Simulation summary

ZnBeGeSiAs4 (I-4); GGA-PBEsol; lowest zone-center optical phonon frequency (negative if imaginary): 89.09 1/cm
ordered Sn0.125Ge0.125Si0.75 (Pm), +2.25% [100]/[001] shear strain; LDA (remark: without LO-TO splitting); highest phonon wavenumber at q = 0 (without LO–TO splitting): 500 1/cm
ReBa2H7 (Cm), -1.6% biaxial strain parallel to (001); r²SCAN; distance from rhenium to the furthest atom in its first coordination sphere: 1.787 angstrom; strain perpendicular to the (001) plane: 1.230 %
hexagonal close-packed Pb, starting from the C2/m structure; r²SCAN (remark: without LO-TO splitting); highest phonon wavenumber at q = 0 (without LO–TO splitting): 57 1/cm
VCrNi8 (P4/m), -2.4% biaxial strain in the (001) plane; r²SCAN; cell length a: 5.420 angstrom; unit cell dimension c: 3.551 angstrom; density: 9.113 g/cc; mean nearest-neighbour (NN) spacing: 2.411 angstrom; min. Cr–1NN distance: 2.406 angstrom; distance from chromium to the furthest atom in its first coordination sphere: 2.461 angstrom
SrIn2SnO6 (R-3); LDA; average volume per atom: 14.9 Å³ per atom
NbInTlNaTe4 (I222); GGA-PBEsol (remark: without LO-TO splitting); highest phonon wavenumber at q = 0 (without LO–TO splitting): 259 1/cm
ordered Na1.5Li0.5SrSe2 (Cm); GGA-PBEsol; static dielectric constant ε0: 10.2
PdF4 (Fdd2), +1.6% biaxial strain parallel to (001); MACE-MPA-0+D3(BJ) (machine-learned potential); average volume per atom: 13.6 Å³ per atom [observed: unstrained PdF4 (Fdd2): volume = 12.57 Å³/atom (diffraction)]
NiRuY2 (P4/mmm); HSE; average volume per atom: 19.3 Å³ per atom
NiC2N2S2 (P-1); LDA; magnetic moment: 0.00 μB/atom
RbCd2BO3Br2 (R32); GGA-PBEsol; lowest zone-center optical phonon frequency (negative if imaginary): 23.78 1/cm; mean electronic dielectric constant ε∞: 2.727; static refractive index n(0) averaged over directions: 1.651
InLa2Si (Fm-3m); N12-SX; theoretical band-gap energy: 0.00 eV
Ga2PtRh3 (P2/m), +1% biaxial strain parallel to (001); MACE-MPA-0 (machine-learned potential) (remark: without LO-TO splitting); highest phonon wavenumber at q = 0 (without LO–TO splitting): 218 1/cm
KH (P6_3/mmc); GGA-PBEsol; lowest zone-center optical phonon frequency (negative if imaginary): 84.83 1/cm; mean electronic dielectric constant ε∞: 2.868; static refractive index n(0) averaged over directions: 1.694; birefringence (ne − no): 0.007 [observed: KH (cubic, Fm-3m): refractive index = 1.453 (at 589 nm)]
AlTi4MgC2 (P-6m2); r2SCAN+SOC; ΔHf: -0.70 eV atom⁻¹